The neutral Se vacancy (V_Se) (site 1 of 3) in Zn2SSe in Cm, No. 8 (supercell of 36 atoms) was studied in rVV10, where its theoretical largest eigenvalue gap in the neighborhood of the Fermi level equals 1.276 eV and its theoretical HOMO-LUMO gap equals 1.276 eV.
Within DFT (PBEsol), Ca5Ag4Zn in P4/mmm is found to have a DOS near E_F (about ±0.2 eV) of 0.726 states/eV per atom.
The (010) surface of Ni2GaS3 in Cc (5.4 Å film) was studied in DFT (PBEsol), where its DOS near E_F (about ±0.2 eV) equals 1.055 states/eV per atom.
W substituting for Ge (site 1 of 2) in Ge in P43212 (1 in 48) was studied in GW (G0W0 from r²SCAN), where its theoretical largest eigenvalue gap in the neighborhood of the Fermi level equals 0.451 eV and its theoretical HOMO-LUMO gap equals 0.451 eV.
Within r²SCAN+SOC, a (100)-oriented surface of Ca-La-Pt compound CaLa2Pt2 in P4/mbm, No. 127 (slab thickness = 11.9 Å) is found to have a work function Φ of 2.76 eV.
A Ga substitutional on Si (Ga_Si) in Y3FeAl3Si2 (yttrium iron aluminum silicide) in P-62m, No. 189 (1 out of 6) was studied in r²SCAN+rVV10, where its DOS near E_F (about ±0.4 eV) equals 0.499 states/eV per atom.
Within MS0, a (0001)-oriented surface of cesium nonachlorodibismuthate (Cs3Bi2Cl9) in P321, No. 150 (slab thickness = 9.4 Å) is found to have a theoretical bandgap of 3.49 eV. In the lab, Cs3Bi2Cl9 (Pnma) shows an optical gap of 3.28 eV (the energy of the exciton peak, at room temperature, by spectroscopic ellipsometry, on a single crystal).
Se substituting for As (site 2 of 3) in InAl5As6 in P-4m2 (1 in 12) was studied in hybrid DFT (HSE06), where its theoretical largest eigenvalue gap in the neighborhood of the Fermi level equals 1.541 eV and its theoretical HOMO-LUMO gap equals 0.000 eV.
Within HSE06+D3(BJ), the neutral Te vacancy (V_Te) (next to 2 Hf and 1 Ta) in Hf2TaSe3Te3 in Cm, No. 8 (supercell of 27 atoms) is found to have a DOS near E_F (about ±0.4 eV) of 0.333 states/eV per atom.
A (001)-oriented surface of Sc-Ti-Ni compound ScTiNi in Pnma, No. 62 (slab thickness = 11.0 Å) was studied in PET-OMat-S (machine-learned potential), where its surface energy per unit area equals 1.58 J/m2.
Within DFT (r2SCAN), the neutral H interstitial (H_i) in Ca-Ru-Zn compound Ca2RuZn3 in R-3m, No. 166 (supercell of 24 atoms) is found to have a DOS near E_F (about ±0.4 eV) of 0.458 states/eV per atom.
A (010)-oriented surface of MgHg2SeTe2 in Cm, No. 8 (slab thickness = 4.5 Å) was studied in PBEsol+D3, where its VBM depth below vacuum equals 5.42 eV.
A (11-20)-oriented surface of BaSrZn2SiSn in P3m1, No. 156 (slab thickness = 8.9 Å) was studied in vdW-DF2, where its VBM depth below vacuum equals 2.96 eV.
Within N12, a Pb substitutional on Al (Pb_Al) in AgCuAl2S4 (silver copper aluminum sulfide) in I-42m, No. 121 (1 out of 8) is found to have a theoretical largest eigenvalue gap in the neighborhood of the Fermi level of 1.012 eV and a theoretical HOMO-LUMO gap of 0.000 eV.
the Fe-Ga compound Fe13Ga3 in Amm2, No. 38 was studied in PET-OMat-S (machine-learned potential), where its isotropic shear modulus μ (Hill approximation) equals 53.55 GPa, its isotropic Young's modulus in the Voigt–Reuss–Hill (VRH) scheme equals 140.6 GPa, its Poisson's ratio ν_H in the Hill approximation equals 0.312, its longitudinal wave speed c_L in a polycrystal equals 4.922 km/s, its transverse acoustic velocity v_T in polycrystalline form equals 2.571 km/s and its θ_D from elastic constants equals 374.3 K.
A (110)-oriented surface of Co-Pt compound Co2Pt3 in I4/mmm, No. 139 (slab thickness = 3.8 Å) was studied in HSE12s, where its magnetization M equals 1.21 Bohr magnetons per atom.
Zr2TiSe3Te3 in Cm, No. 8 was studied in MS0, where its DOS near E_F (about ±0.2 eV) equals 0.174 states/eV per atom.
A Zr substitutional on Y (Zr_Y) in YScCS in R3m, No. 160 (1 out of 13) was studied in DFT (PBEsol), where its substitution energy E_sub equals -0.70 eV.
Within DFT (r2SCAN), a N substitutional on C (N_C) (site 3 of 5) in WTi2Si2C5 in R3m, No. 160 (1 out of 20) is found to have a unit-cell parameter a of 3.170 Å, a unit cell dimension c of 40.90 Å, a ⟨d_NN⟩ (dopant site, 4-fold coordination) of 1.950 Å and a change in cell volume per atom of -0.650 %.
Within DFT (PBEsol), a Te substitutional on S (Te_S) (next to 2 Cd and 2 Zn) in CdZnS2 (cadmium zinc sulfide) in I-4m2, No. 119 (1 out of 16) is found to have a substitution energy E_sub of 1.05 eV.
Within r²SCAN+rVV10, N substituting for S in SrTlSCl in R3m (1 in 7) (remark: doubtful: differences from other cells or methods may come from unequal k-meshes, smearings or other settings) is found to have a maximum local spin moment of 0.795 μB.
Cd2OSe in I-42d was studied in hybrid DFT (HSE06), where its atomic volume equals 21.8 Å3/atom.
Within DFT (r2SCAN), a Ni substitutional on Pt (Ni_Pt) in Ca-La-Pt compound CaLaPt4 in F-43m, No. 216 (1 out of 16) is found to have a substitution energy E_sub of 1.03 eV.
the Sr-Mg-Ga compound SrMgGa4 in P-6m2, No. 187 was studied in vdW-DF3-opt2, where its DOS near E_F (about ±0.2 eV) equals 0.288 states/eV per atom.
A (001)-oriented surface of CrCoP (chromium cobalt phosphide) in Pnma, No. 62 (slab thickness = 6.6 Å) was studied in DFT (PBEsol), where its surface energy per unit area equals 2.56 J/m2.
Within DFT (PBEsol), a (100) slab of K2CdGeSe4 (approximately 8 Å thick, indexed in the unit cell of the ordered structure) is found to have a theoretical bandgap of 1.54 eV.
Within r²SCAN+D3(BJ), the neutral Te vacancy (V_Te) (site 1 of 6) in ScSb5Se3Te6 in P1, No. 1 (supercell of 30 atoms) is found to have a theoretical largest eigenvalue gap in the neighborhood of the Fermi level of 0.725 eV and a theoretical HOMO-LUMO gap of 0.725 eV.
Within DFT (PBEsol), a (100) slab of Ca-Mg-Pt-Al compound CaMgPt2Al (approximately 10 Å thick) is found to have a unit-cell parameter a of 4.089 Å, a unit cell dimension b of 11.50 Å, an average distance from each atom to its closest neighbor of 2.617 Å and a vertical distance between the top and bottom atoms of 8.476 Å.
Within AM05, the neutral Te vacancy (V_Te) (next to 5 Ag and 1 Sb) in Ag3SbTe4 in C2/m, No. 12 (supercell of 24 atoms) is found to have a DOS near E_F (about ±0.4 eV) of 0.441 states/eV per atom.
A neutral Rh vacancy in Sc3Rh2Al in P4/mmm (24-atom cell, from the pure elements) was studied in PET-OMAD-S (machine-learned potential), where its formation energy E_f equals 2.42 eV.
A (110)-oriented surface of molybdenum hemicarbide (Mo2C) in Pbcn, No. 60 (slab thickness = 7.4 Å) was studied in hybrid DFT (HSE06) (remark: doubtful: it includes the strain energy of another functional's geometry), where its surface energy per unit area equals 3.11 J/m2.
Within PET-OMat-S (machine-learned potential), LuFeNO in P4/mmm, No. 123 is found to have a lowest ω_opt(Γ) (< 0 if imaginary) of 126.5 cm-1.